In the lab, Cs3Bi2I6Cl3 (P-3m1) shows a = 8.244, c = 10.034 Å (trigonal layered <111> halide perovskite, 300 K, synchrotron powder XRD refinement). We ran RPBE on Cs3Bi2I6Cl3 (space group P-3m1) (remark: it relaxed far from the starting structure) and found that its unit cell dimension a is 8.716 Å and its unit-cell parameter c is 11.200 Å.

In the lab, PbSO4 (Pnma) shows a = 8.48 Å (synchrotron powder XRD, on the paper's own axes). When barite-type lead sulfate is calculated with revPBE+D3 (remark: D3 may have made this false), the unit cell dimension a is 8.594 Å, the b-axis length is 5.473 Å and the unit-cell parameter c is 7.089 Å.

In the lab, TiSi2 (Fddd) shows a = 4.8, b = 8.268, c = 8.552 Å (diffraction, on the paper's own axes). We ran PBE on C54 titanium disilicide and found that its unit cell dimension a is 4.807 Å, its b-axis length is 8.260 Å and its unit-cell parameter c is 8.567 Å.

As measured, Pd2Ge (P-62m) has a = 6.67 Å (C22). When Fe2P-type Pd2Ge is calculated with vdW-DF2, the unit cell dimension a is 6.968 Å and the unit-cell parameter c is 3.692 Å.

Experimentally, SnCl2 (Pnma) has a = 7.793, b = 4.43, c = 9.207 Å (diffraction, on the paper's own axes). We ran r2SCANh on cotunnite-type stannous chloride (space group Pnma) and found that its unit cell dimension a is 8.081 Å, its b-axis length is 4.279 Å and its unit-cell parameter c is 9.746 Å.

When BeS (F-43m) is measured, a = 4.865 Å (sphalerite, 298 K). When zinc-blende BeS (space group F-43m) is calculated with PBE, the unit cell dimension a is 4.876 Å.

As measured, V5O9 (P-1) has a = 5.467, b = 7.007 Å (X-ray diffraction, on the paper's own axes). When Magnéli phase V5O9 is calculated with AM05, the unit cell dimension a is 5.444 Å, the b-axis length is 6.987 Å, the unit-cell parameter c is 8.303 Å, the unit-cell parameter α is 69.14 deg, the β is 75.27 deg and the lattice angle γ is 70.65 deg.

In the lab, LaMg (Pm-3m) shows a = 3.98 Å (B2). We ran PBE on B2 LaMg (space group Pm-3m) and found that its unit cell dimension a is 3.967 Å.

Measurements on CsPbI3 (Pnma) find a = 10.45, b = 4.796, c = 17.76 Å (single crystal, 295 K, single-crystal X-ray diffraction, on the paper's own axes). When gamma-cesium lead iodide (space group Pnma) is calculated with HSE06, the unit cell dimension a is 9.060 Å, the b-axis length is 12.573 Å and the unit-cell parameter c is 8.672 Å.

Experiment gives BiSeI (Pnma) a = 8.707, b = 4.22, c = 10.584 Å (on the paper's own axes). When BiSeI (space group Pnma) is calculated with PBE+D3, the unit cell dimension a is 8.665 Å, the b-axis length is 4.204 Å and the unit-cell parameter c is 10.523 Å.

In experiments on TaAl3 (I4/mmm), a = 3.84 Å (tI8). When D022 TaAl3 (space group I4/mmm) is calculated with r2SCAN+rVV10, the unit cell dimension a is 3.830 Å and the unit-cell parameter c is 8.491 Å.

Experimentally, Cr5Ge3 (I4/mcm) has a = 9.427, c = 4.786 Å (D8m). We ran HSE06 on Cr5Ge3 (space group I4/mcm) and found that its unit cell dimension a is 10.042 Å and its unit-cell parameter c is 5.007 Å.